Simulation summary

- Fe₂Ni [Fd3̄m]: DFT (PBE) formation energy 0.18 eV/atom
- LiGaF4 [R-3m]: DFT-LDA mean electron effective mass 0.58 m_e
- trigonal Te, biaxially strained by +3.6% in the (0001) plane: PET-OMAD-S+D3(BJ) (machine-learned potential) (remark: doubtful: it relaxed to a cell whose proportions differ from the given one's by over 8%) volume 29.6 Å³/atom; vs measured: unstrained Te (P3121): volume = 34.00 Å³/atom (diffraction)
- Sr₂In₂SnPb [P3m1], using the Sr₂In₂GaPb cell parameters: optB88-vdW density of states within about 0.2 eV of the Fermi level 0.310 states/eV per atom
- Cd2SSe [Pmn21]: PBE+D3(BJ) volume 27.2 Å³/atom
- Hg5S4Te [I-4m2]: Stillinger-Weber (force field) (remark: without LO-TO splitting) highest zone-center phonon frequency 345 cm-1
- Hf₂ZrTiN₄ [P2/m], +2% biaxial strain in (001), no Poisson relaxation: PET-OMat-S (machine-learned potential) energy relative to the unstrained cell 14.96 meV/atom, mean in-plane stress, positive in tension 10.16 GPa
- CsCl-type CsBr: GW (G₀W₀@PBE) calculated band gap 6.77 eV; vs measured: band gap = 7.3 eV
- Cd₅S₂Se₂Te [I4̄m2]: PET-OMat-S (machine-learned potential) formation energy -0.59 eV/atom
- anatase-type SnO2 [I41/amd], -1.2% biaxial strain in the (001) plane: DFT (PBEsol) energy relative to the unstrained cell 3.158 meV/atom, mean in-plane stress, positive in tension -2.870 GPa
- Heusler TiFe₂Sn [Fm3̄m], biaxially strained by -2.4% in the (001) plane: r2SCAN meta-GGA density 8.854 g/cm³, mean distance to the nearest neighbour 2.570 Å, shortest distance from Ti to its first shell of neighbours 2.570 Å, longest distance from Ti to its first shell of neighbours 2.570 Å, strain normal to the (001) plane 1.732 %
- ordered Sc₀.₅Ga₀.₅N [P3m1]: PBE0 calculated smallest direct gap 4.120 eV
- LiNd₂Co₂ [P4/mbm]: DFT (PBE) formation energy 0.04 eV/atom
- Hg8S5Se3 [P3m1]: DFT (PBEsol) (remark: doubtful) formation energy -0.18 eV/atom
- Sr₂HfTiO₆ [P4/mmm], under 6 GPa: DFT (PBEsol) volume 12.4 Å³/atom
- YAl₂Si₂ [P3̄m1]: DFT (PBE) density of states within about 0.2 eV of the Fermi level 0.324 states/eV per atom
- Ba2ZrSnO6 [P4/mmm]: DFT (PBE) bulk modulus 143 GPa
- Si₆Ge₅Sn [P3m1], +2% [0001] uniaxial strain, lateral dimensions fixed: DFT (PBEsol) mean distance to the nearest neighbour 2.435 Å, shortest distance from Ge to its first shell of neighbours 2.433 Å, longest distance from Ge to its first shell of neighbours 2.556 Å
- ordered GaP₀.₂As₀.₈ [R3m], biaxially strained by +1% in the (0001) plane: GFN1-xTB (tight binding) energy relative to the unstrained cell 1.741 meV/atom, mean in-plane stress, positive in tension 1.178 GPa
- ordered Ta₁.₅Nb₁.₅Ga [Pmm2]: DFT (PBEsol) density of states within about 0.2 eV of the Fermi level 1.335 states/eV per atom
- Si3Ge2Sn [P3m1], +3.6% biaxial strain in the (0001) plane: LAK volume 25.7 Å³/atom
- MnGeO3 [R3c], -1.2% biaxial strain in the (0001) plane: DFT (PBE) volume 10.2 Å³/atom; vs measured: unstrained MnGeO3 (Pbca): volume = 12.20 Å³/atom (diffraction)
- BaHfTi₂O₇ [Imma]: DFT (PBEsol) hole mass (harmonic mean over directions) 0.670 m_e
- GeSiO4 [P63]: PBE0@PBE calculated smallest direct gap 6.965 eV